Compound & Symmetry & System & lab value & Method & Volume [Å³/atom] \\
\hline
F & I4/m & at 2 GPa & - & PBEsol+D3(BJ) & 12.4 \\
Cd2HgS3 & P6_3mc & - & - & Stillinger-Weber (force field) & 24.9 \\
LaBN2 & R-3m & (10-10)-plane biaxial strain: -2.25% & unstrained LaBN2 (P-1): volume 12.64 Å³/atom (diffraction) & vdW-DF-C09 & 16.2 \\
titanium(III) nitride & - & (111)-plane biaxial strain: -1.2% & unstrained TiN (Fm-3m): volume 9.51 Å³/atom (diffraction) & DFT (PBEsol) & 9.1 \\
ScV2N2 & Immm & - & - & r2SCAN meta-GGA & 11.4 \\
NbRhAl2 & P4/mmm & - & - & revTPSS & 14.8 \\
CsBa2F5 & I4/mmm & - & - & DFT (PBEsol) & 21.9 \\
Ta8Si3Ge & P422 & - & - & MACE-MPA-0 (machine-learned potential) & 16.4 \\
Y2CoCuC & P4/mmm & - & - & DFT (PBEsol) & 17.0 \\
CoIr3Sb4Se4 & R3 & - & - & SevenNet-0 (machine-learned potential) & 20.0 \\
Na2BaSiS4 & I-42m & - & - & DFT (PBEsol) & 24.0 \\
α-germanium(II) telluride & R3m & (0001)-plane biaxial strain: +1% & unstrained GeTe (Fm-3m): volume 27.27 Å³/atom (diffraction) & DFT (PBEsol) & 26.5 \\
Pd3Pt & I4/mmm & - & - & HSE06 hybrid DFT & 14.9 \\
Mg4ZnS5 & I-4m2 & - & - & SevenNet-0 (machine-learned potential) & 22.5 \\
TaMoS3Te & P3m1 & - & - & r2SCAN+D3(BJ) & 20.3 \\
WSn2 & I4/mcm & - & - & r2SCAN meta-GGA & 20.8 \\